DFT results

Formula, Symmetry, Case, Theory, Remark, Result, experiment
copper antimony ditelluride, "Pnma, no. 62", -, HSE06, doubtful: it includes the strain energy of another functional's geometry, energy of formation -0.15 eV per atom, -
FrCs3Br4Cl4, Amm2, -, HSE06, -, volume 44.8 Å³ per atom, -
NbCoGa2, "P4/mmm, no. 123", -2% uniaxial deformation along [100], MACE-MPA-0 (machine-learned potential), -, lowest optical phonon at the zone centre (negative if imaginary) 122.2 cm⁻¹, -
ZrTaAs2, "P-6m2, no. 187", -, r2SCAN, -, density of states within about 0.2 eV of the Fermi level 0.490 states/eV per atom, -
hexagonal zinc metatitanate, -, -, PBEsol, -, static permittivity 26.0, "static permittivity = 21 (ceramic, microwave frequency)"
Ge3Se4O2, "P1, no. 1", -, r2SCAN, -, energy of formation -0.65 eV per atom, -
MgZn3STe3, Amm2, -, optPBE-vdW, without LO-TO splitting, top optical phonon 298 cm⁻¹, -
tungsten dinitride, "Fd-3m, no. 227", -, HSE06, -, volume 25.4 Å³ per atom, WN2 (R-3m): volume = 13.18 Å³/atom (diffraction)
PdPtS2, "I4122, no. 98", -, HSE06, doubtful: it includes the strain energy of another functional's geometry, energy of mixing from PtS and PdS in the P42/mmc structure -0.165 meV/atom, -
Ta2O5, Cmmm, at 6 GPa, SevenNet-0 (machine-learned potential), -, volume 13.8 Å³ per atom, Ta2O5 (Pmmm) at ambient pressure: volume = 12.73 Å³/atom (diffraction)
sodium hexafluorohafnate(IV), "P-31m, no. 162", -, AM05, doubtful: it includes the strain energy of another functional's geometry, energy of formation -3.36 eV per atom, -
Cs2P2S5O, "Imm2, no. 44", -, PBEsol+D3(BJ), doubtful, mean electron mass 0.60 electron masses, -
HfGe3Si2N8, "R3m, no. 160", -, PBEsol, -, lowest optical phonon at the zone centre (negative if imaginary) 134.8 cm⁻¹; mean electronic relative permittivity 7.104; lattice thermal conductivity across the c axis at 300 K 11.22 W/(m K); long-wavelength refractive index (mean over directions) 2.665, -
ordered Hf0.2Ti0.8S0.8Se1.2, "P3m1, no. 156", -, HSE06+D3(BJ), -, volume 19.9 Å³ per atom, -
B7NAs6, "I-4m2, no. 119", -, PET-OMat-S (machine-learned potential), without LO-TO splitting, top optical phonon 785 cm⁻¹, -
SrMg2PtZn, "I4mm, no. 107", -, r2SCAN, -, resistivity at 300 K 14.0 μΩ cm, -
CdInSbS, Cm, -, r2SCAN, -, volume 30.5 Å³ per atom, -
SrZrO3, Pnma, -, HISS, -, theoretical band gap 6.15 eV, -
Sr2CdAs2, "Cmc21, no. 36", -, PET-MAD-S 1.6 (machine-learned potential), -, energy of formation -1.15 eV per atom, -
cubic titanium(IV) oxide, "Fm-3m, no. 225", -, HSE06, -, lowest optical phonon at the zone centre (negative if imaginary) 107.3 cm⁻¹, -
CuAu2NiIn, "P3m1, no. 156", -, PBEsol, -, volume 17.0 Å³ per atom, -
ordered In2Sb0.5P0.5Bi, "I-4, no. 82", biaxially strained by +3% in the (001) plane, r2SCAN, without LO-TO splitting, top optical phonon 274 cm⁻¹, -
Pb3Si5Ge8, R3m, -, LDA, -, density of states within about 0.4 eV of the Fermi level 0.147 states/eV per atom, -
In5PBi2Sb2, "C2/m, no. 12", -, PBEsol, -, density 7.790 g/cm³; mean distance to the nearest neighbour 2.901 Å; lattice constant a 15.57 Å; lattice constant b 4.109 Å; lattice constant c 9.587 Å; β of the conventional cell 118.3 °, -